[r2SCAN, against HSE06's band edges] cubic La3Sb5O12 in No. 217, cadmium-for-antimony substitution (Cd_Sb): donor energy level below the bottom of the conduction band = 2.97 eV, acceptor transition level relative to the valence band maximum = 1.34 eV
[RPA, on RPBE's structures] CeMg2Rh3 in P-3m1, (11-20) surface: CO adsorption energy E_ads calculated within the random-phase approximation (RPA) = -2.01 eV
[DFT-r2SCAN] orthorhombic GaLi3GeO5 in No. 33: mean atomic volume = 10.6 Å³/atom
[DFT-HSE06] trigonal Al2NiS4 in No. 164: calculated direct gap E_g^dir = 2.34 eV
[r2SCAN+rVV10] monoclinic NiAsS3 in No. 12: maximum on-site magnetic moment = 1.38 μ_B, saturation magnetisation μ_0M_s = 0.00 T, energetic preference for ferromagnetism over the lowest-lying alternative ordering = -34 meV per magnetic atom
[r2SCAN+U] ZnNiGe2O6 in C2/c: mean atomic volume = 11.0 Å³/atom
[DFT-r2SCAN] tetragonal BiPr2N in No. 129 (remark: 4f moments left out): total magnetic moment per atom = 0.00 μ_B/atom
[DFT-r2SCAN] (211) pyrochlore In2Mn2O7 surface: specific surface energy = 1.80 J/m^2
[r2SCAN+rVV10] (221) monoclinic CdAg2SiTe3Se surface in No. 8 (remark: a learned potential puts a cut that couldn't be used 0.08 J/m² lower): EA (semi-local DFT) = 4.43 eV, semilocal IP = 5.21 eV
[r2SCAN+rVV10] La2YO3 in P-3m1, (10-12) surface: specific surface energy = 1.10 J/m^2
[DFT-r2SCAN] orthorhombic Rh48W15Nb in No. 42: formation energy from the elements = -0.30 eV/atom
[a hydrogen-like model (on r2SCAN+rVV10's band mass)] Hg2CdTeSe2 in Cmc21, Te vacancy (remark: a hydrogen-like estimate): HSE06 donor charge transition level below the conduction band minimum = 0.00 eV, deepest defect energy level above the VBM or below the CBM, whichever is closer (DFT-HSE06) = 0.01 eV
[DFT-r2SCAN] hexagonal NdCsO2 in No. 194: mean atomic volume = 20.2 Å³/atom; vs measured: volume 20.03 Å³/atom (diffraction)
[r2SCAN+rVV10] monoclinic Cr3CoTe8 in No. 12: exfoliation energy normalised by in-plane area = 27.77 meV/Å^2
[DFT-r2SCAN] (100) orthorhombic GeSiO4 surface in No. 65: E_vac − E_VBM = 8.02 eV
[the study of adsorption in HSE06+D4 (starting from r2SCAN's structures)] (100) orthorhombic Ag2GeS3 surface in No. 36: ΔE_ads(CO) at the HSE06-D4 level = -0.26 eV
[DFT-PBEsol] monoclinic RhRu5 in No. 8, isolated Mn impurity: enthalpy of solution of Mn = -0.01 eV, enthalpy of dissolution per Mn atom at saturation = 0.34 eV, ΔV per Mn atom = -2.8 Å^3
[DFT-r2SCAN] hexagonal AlMo2Nb2C3 in No. 194, interstitial magnesium (Mg_i): voltage for inserting one magnesium atom = -0.47 V, ΔV_rel(Mg_i) = 16.3 Å^3, change in total magnetic moment of the cell on adding one Mg atom = 0.00 μ_B
[r2SCAN+rVV10] (11-20) rhombohedral Bi2AsTe surface in No. 166: specific surface energy = 0.37 J/m^2
[r2SCAN+rVV10] alpha-titanium(III) oxide: mean atomic volume = 10.2 Å³/atom; vs measured: volume 10.44 Å³/atom (diffraction)
[DFT-r2SCAN] hexagonal Ir3FeEr2 in No. 194: bulk elastic modulus = 185 GPa
[DFT-r2SCAN] TiMo7 in P4/mmm, (210) surface: specific surface energy = 3.30 J/m^2
[DFT-r2SCAN] cubic Al5CuSe8 in No. 216: crystallographic density D_x = 4.70 g/cm3, energy above the convex hull of competing phases = 30 meV/atom, cohesive energy of the solid = 3.91 eV/atom
[DFT-HSE06] Ca6ThO8 in Fm-3m: formation energy from the elements = -3.06 eV/atom
[DFT-HSE06] rhombohedral MgK4F6 in No. 167: calculated direct gap E_g^dir = 8.47 eV
[DFT-r2SCAN] cubic W5Ta3 in No. 229: shear modulus = 103 GPa, Young's modulus (Y) = 274 GPa
[r2SCAN+U+rVV10] Cs3Mo2Cl9 in P63/mmc: total magnetic moment per atom = 0.00 μ_B/atom
[DFT-r2SCAN] triclinic SnSr4N4 in No. 2: shear modulus = 34 GPa, Young's modulus (Y) = 88 GPa
[r2SCAN+rVV10] orthorhombic Al3AuSc2 in No. 25: equilibrium crystal shape (ECS) elongation = 1.02, particle flatness (Wulff model) = 1.19, area fraction of the dominant facet family in the Wulff shape = 40 %, average surface energy γ_avg of the Wulff particle = 1.585 J/m^2, E_form (5 nm NP) = -0.402 eV/atom, equilibrium morphology sphericity = 0.95
[r2SCAN+rVV10] (110) tetragonal MoIn2O6 surface in No. 136: specific surface energy = 0.96 J/m^2
[DFT-r2SCAN] MgAg2Zn in Fm-3m, (110) surface (remark: on (110), O next to Mg and Zn, H to Ag and Mg): H2O dissociated-state energy with the fragments next to each other (r2SCAN meta-GGA) = -0.85 eV
[DFT-r2SCAN] (010) monoclinic GaCuTeSe surface in No. 9: specific surface energy = 0.38 J/m^2